Simulation summary

At the r²SCAN shifted to the HSE06 gap level, AlLi4O8Rh3 (No. 166) shows a static refractive index n(0) of 2.22, a clamped-ion dielectric permittivity ε(∞) of 4.95, a n at 589 nm of 2.31, a zero-frequency electronic birefringence Δn(0) of 0.226, a birefringence Δn at 589 nm of 0.261 and a Vd of 18.
According to r²SCAN shifted to the HSE06 gap, AgKO2 (No. 47) has a static refractive index n(0) of 2.17, a clamped-ion dielectric permittivity ε(∞) of 4.73, a n at 589 nm of 2.32, a zero-frequency electronic birefringence Δn(0) of 0.798, a birefringence Δn at 589 nm of 0.979 and a threshold energy for direct absorption of 1 per micrometer of 3.22 eV.
According to r²SCAN shifted to the HSE06 gap, Ag2F9Rb3 (No. 164) has a static refractive index n(0) of 1.96, a clamped-ion dielectric permittivity ε(∞) of 3.83, a n at 589 nm of 2.26, a zero-frequency electronic birefringence Δn(0) of 0.029, a birefringence Δn at 589 nm of 0.076 and a Vd of 2.8.
At the r²SCAN shifted to the HSE06 gap + SOC level, AcSAt (R-3m) shows a static refractive index n(0) of 2.23, a clamped-ion dielectric permittivity ε(∞) of 4.98, a n at 589 nm of 2.35, a zero-frequency electronic birefringence Δn(0) of 0.029, a birefringence Δn at 589 nm of 0.037 and a Vd of 14.
At the r²SCAN shifted to the HSE06 gap level, Rb3Np(PO4)2 (C2/m) shows a static refractive index n(0) of 1.64, a clamped-ion dielectric permittivity ε(∞) of 2.69, a n at 589 nm of 1.66, a zero-frequency electronic birefringence Δn(0) of 0.026, a birefringence Δn at 589 nm of 0.035 and a Vd of 46.
According to r²SCAN+rVV10 shifted to the HSE06 gap, BaGa4Se7 (No. 31) has a static refractive index n(0) of 2.55, a clamped-ion dielectric permittivity ε(∞) of 6.50, a n at 589 nm of 2.73, a zero-frequency electronic birefringence Δn(0) of 0.105, a birefringence Δn at 589 nm of 0.134 and a threshold energy for direct absorption of 1 per micrometer of 2.95 eV. When BaGa4Se7 (Pc) is measured, the refractive index is 2.627 (at 587.5 nm, least principal value, 298 K, prism).
According to r²SCAN+rVV10 shifted to the HSE06 gap, Cu2O5Ru (No. 99) has a static refractive index n(0) of 2.09, a clamped-ion dielectric permittivity ε(∞) of 4.38, a n at 589 nm of 2.24, a zero-frequency electronic birefringence Δn(0) of 0.348, a birefringence Δn at 589 nm of 0.495 and a Vd of 8.0.
At the r²SCAN shifted to the HSE06 gap level, As2Cs2O6Sn (No. 164) shows a static refractive index n(0) of 1.85, a clamped-ion dielectric permittivity ε(∞) of 3.41, a n at 589 nm of 1.88, a zero-frequency electronic birefringence Δn(0) of 0.053, a birefringence Δn at 589 nm of 0.059 and a Vd of 34.